Benchmark for Tl2Hg2PdCl8 (C2/m)

Volume
- calculated, r2SCAN+rVV10: 26.1 Å³/atom
- calculated, rVV10: 26.85 Å³/atom
- expt.: 27.05 Å³/atom (diffraction)